SnWO5 in Pm (-1.5% biaxial strain in the (001) plane) was studied in GGA-PBEsol, where its volume equals 13.3 Å³/atom. Pb3Si2C3 in Amm2 was studied in GGA-PBE, where its density of states within about 0.2 eV of the Fermi level equals 0.419 states/eV per atom. As measured, Pt3Te4 (R-3m) has a volume of 23.21 Å³/atom (diffraction). mitrofanovite Pt3Te4 was studied in PBE+D3(BJ), where its volume equals 23.0 Å³/atom. Within GGA-PBE, K2TaNbO6 in No. 99 (-1% (001) biaxial strain) is found to have a strain normal to the (001) plane of 1.551 %. Sc3InN4 in No. 166 was studied in r²SCAN, where its mean electron effective mass equals 0.46 m_e. A 2D form of ZrTiSn2S8 (biaxial in-plane strain ε = +0.75%) was studied in HSEsol, where its electron affinity equals 5.62 eV. Within GGA-PBEsol, zinc-blende CdS (uniaxial ε_[001] = +3%, ε_⊥ = 0) is found to have a mean distance to the nearest neighbour of 2.551 Å, a shortest distance from Cd to its first shell of neighbours of 2.551 Å and a longest distance from Cd to its first shell of neighbours of 2.551 Å. Cd2SSe in P3m1 was studied in PBE+D3(BJ), where its volume equals 26.7 Å³/atom. Experimentally, Li2S (Fm-3m) has a volume of 15.62 Å³/atom (diffraction). cubic Li2S was studied in GGA-PBE, where its volume equals 15.4 Å³/atom. Ti2CN in No. 123 (+3% biaxial strain in (001), no Poisson relaxation) was studied in LDA (VWN), where its density of states at the Fermi level equals 0.345 states/eV per atom and its mean Fermi velocity equals 5.669 10⁵ m/s. Within PBE+D3(BJ), WSe3 in No. 130 (-2% (001) biaxial strain) is found to have a lattice constant a of 6.078 Å, a lattice constant c of 11.95 Å, a density of 6.330 g/cm³, a mean distance to the nearest neighbour of 2.343 Å, a shortest distance from W to its first shell of neighbours of 2.252 Å and a longest distance from W to its first shell of neighbours of 2.435 Å. Bi2RuAlO6 in No. 148 was studied in MACE-MPA-0 (machine-learned potential), where its volume equals 12.1 Å³/atom. HfZrTi2W8 in No. 156 (-1.2% (0001) biaxial strain) was studied in GGA-PBE, where its volume equals 17.8 Å³/atom. Experiment gives NiO (Fm-3m) a bulk modulus of 191 GPa. Within PET-OMat-S (machine-learned potential), NiO in No. 216 is found to have a bulk modulus of 124 GPa. BiSb3Se6 in No. 160 was studied in revPBE+D3, where its formation energy equals -0.32 eV/atom. Measurements on ZnS (P63mc) find a volume of 19.71 Å³/atom (8-layer polytype, diffraction). 8H-ZnS was studied in LDA, where its volume equals 19.0 Å³/atom.